DFT results

Calculations on MoRhCu (space group Imm2, orthorhombic) with LDA yield a calculated electronic band gap of 0.0 eV.

Calculations on BeZn2Se3 (space group P3m1, trigonal) with GGA-PBEsol yield a calculated electronic band gap of 1.8 eV.

With HSE06, we obtain for Ca4N2HBr (space group R-3m, rhombohedral) a calculated electronic band gap of 3.3 eV.

Calculations on NaIn2GaBr4 (space group P2/m, monoclinic) with HSE06 yield a calculated electronic band gap of 1.8 eV.

With HSE06, we obtain for Ga2STe2 (space group Cm, monoclinic) a calculated electronic band gap of 2.4 eV.

With HSE06, we obtain for Mg2CdO3 (space group P-3m1, trigonal) a calculated electronic band gap of 3.6 eV.

Calculations on Mg2Al2Se5 (space group P-3m1, trigonal) with HSE12s yield a calculated electronic band gap of 2.3 eV.

Calculations on In3BP3Sb (space group Amm2, orthorhombic) with HSE06 yield a calculated electronic band gap of 1.0 eV.

In experiments on Si0.5Ge0.5 (alloy, amorphous), the optical gap is 1.43 eV (film, hydrogenated a-Si,Ge:H, about 50 at.% Ge, magnetron sputtered, Tauc plot). With GW (G0W0 from PBEsol), we obtain for SiGe (space group P3m1) a calculated electronic band gap of 0.9 eV.

With HSEsol, we obtain for Rb3Li2I5 (space group Immm, orthorhombic) a calculated electronic band gap of 4.4 eV.

With r²SCAN, we obtain for half-Heusler YPdSb (space group F-43m) (-3.6% biaxial strain in the (001) plane) a calculated electronic band gap of 0.2 eV.

Calculations on rubidium bisulfide (RbHS) (space group Cmcm, orthorhombic) with BEEF-vdW yield a calculated electronic band gap of 3.1 eV.

With HSE06@PBE, we obtain for magnesium carbodiimide (MgCN2) (space group R-3m, rhombohedral) (external pressure of 12 GPa) a calculated electronic band gap of 4.9 eV.

Calculations on lithium metastannate (Li2SnO3) (space group Cmc21, orthorhombic) with r²SCAN yield a calculated electronic band gap of 2.7 eV.

Calculations on ScZrGa (space group P4/nmm, tetragonal) with HSE06 yield a calculated electronic band gap of 0.0 eV.

Calculations on RhAsSe (space group P213, cubic) with HSE06 yield a calculated electronic band gap of 1.5 eV.

With HISS, we obtain for ZrZnSi (space group P-6m2, hexagonal) a calculated electronic band gap of 0.0 eV.

With r²SCANh, we obtain for SnGe2N4 (space group Imma, orthorhombic) ((010) plane strained biaxially by +1%) a calculated electronic band gap of 1.8 eV.

Calculations on Sr2Cr2OSe2F2 (space group I4/mmm, tetragonal) (external pressure of 12 GPa) with HSE06 (remark: doubtful) yield a calculated electronic band gap of 0.4 eV.

With HISS, we obtain for Ga7PAs6 (space group I-4m2) a calculated electronic band gap of 2.0 eV.

When unstrained RuB2 (orthorhombic layered, puckered boron honeycomb, Pmmn) is measured, the band gap is 0 eV (metallic, no gap). Calculations on orthorhombic ruthenium diboride ((100) plane strained biaxially by -0.5%) with HISS yield a calculated electronic band gap of 0.0 eV.

Calculations on Sb4O2S2TeSe (space group Cm, monoclinic) (-1% [010] uniaxial strain) with DD-RSH-CAM yield a calculated electronic band gap of 1.2 eV.

Calculations on YSc2InN4 (space group Pmm2, orthorhombic) with revTPSS yield a calculated electronic band gap of 0.7 eV.

Calculations on antiperovskite Sr3SnO (space group Pm-3m, cubic) with SOGGA11-X yield a calculated electronic band gap of 1.5 eV.